Ba2TiSnSe6 (Fm-3m)
functional: MACE-MPA-0 (machine-learned potential)
remark: without LO-TO splitting
highest-frequency Γ mode without LO–TO splitting: 208 cm^-1

InCuOS (R-3m)
functional: r2SCAN meta-GGA
mean atomic volume: 14.6 Å^3/atom

tetragonal Ca-Cu-Ga compound Ca3Cu2Ga (#123)
functional: r2SCAN meta-GGA
near-Fermi-level density of states (DOS, window half-width ≈ 0.2 eV): 0.624 states/eV per atom
modulus of rigidity (Hill average): 23.88 GPa
Young's modulus (Voigt–Reuss–Hill average): 60.13 GPa
second-order elastic constant C11: 64.03 GPa
second-order elastic constant C12: 29.24 GPa
second-order elastic constant C13: 29.60 GPa

SrY2P (R-3m)
functional: GGA-PBEsol
second-order elastic constant C13: 15.79 GPa
second-order elastic constant C33: 67.60 GPa
second-order elastic constant C44: 7.85 GPa
direction-averaged Drude plasma frequency: 2.509 eV
Drude plasma frequency for light polarized in the basal plane: 2.784 eV
intraband plasma frequency ω_p (E ∥ c): 1.839 eV

Na3HF2 (Immm), +1.6% uniaxial strain along [001], other dimensions held
functional: GGA-PBEsol
theoretical band gap E_g: 4.21 eV

wurtzite-derived MoZn3N4, biaxially strained by -2% in the (001) plane
functional: r2SCAN meta-GGA
mean atomic volume: 11.8 Å^3/atom
experiment: unstrained MoZn3N4 (Pmn21): volume 12.33 Å³/atom (295 K, diffraction)

orthorhombic Zr2CSi (#26)
functional: HSE06 hybrid DFT
mean atomic volume: 14.5 Å^3/atom

cubic Pb7Si (lead silicide) (#215)
functional: PET-OMat-S (machine-learned potential)
remark: without LO-TO splitting
highest-frequency Γ mode without LO–TO splitting: 246 cm^-1

orthorhombic La-Co-Ni-Cu compound LaCo2NiCu2 (#66)
functional: HSE06 hybrid DFT
theoretical band gap E_g: 0.00 eV

wolframite-type MoNiO4 (#13), biaxially strained by +2% in the (010) plane
functional: HSE06 hybrid DFT
remark: not the ground state; without LO-TO splitting
highest-frequency Γ mode without LO–TO splitting: 882 cm^-1
experiment: unstrained MoNiO4 (P2/c): highest zone-centre phonon 852 cm⁻¹ (polycrystal, 295 K, Raman spectroscopy)

cubic FrCsPb2F6 (francium cesium lead fluoride) (#225), biaxially strained by -1.6% in the (111) plane
functional: GGA-PBEsol
strain-induced change in total energy: 1.725 meV/atom
average in-plane stress (tensile positive): -0.752 GPa

trigonal ZnMg3Si2O8 (#164)
functional: PET-OMat-S+D3(BJ) (machine-learned potential)
second-order elastic constant C44: 73.16 GPa
ν_VRH: 0.315
polycrystalline longitudinal sound velocity: 7.371 km/s
transverse sound velocity v_t of the polycrystalline aggregate: 3.833 km/s
Debye temperature (elastic): 582.6 K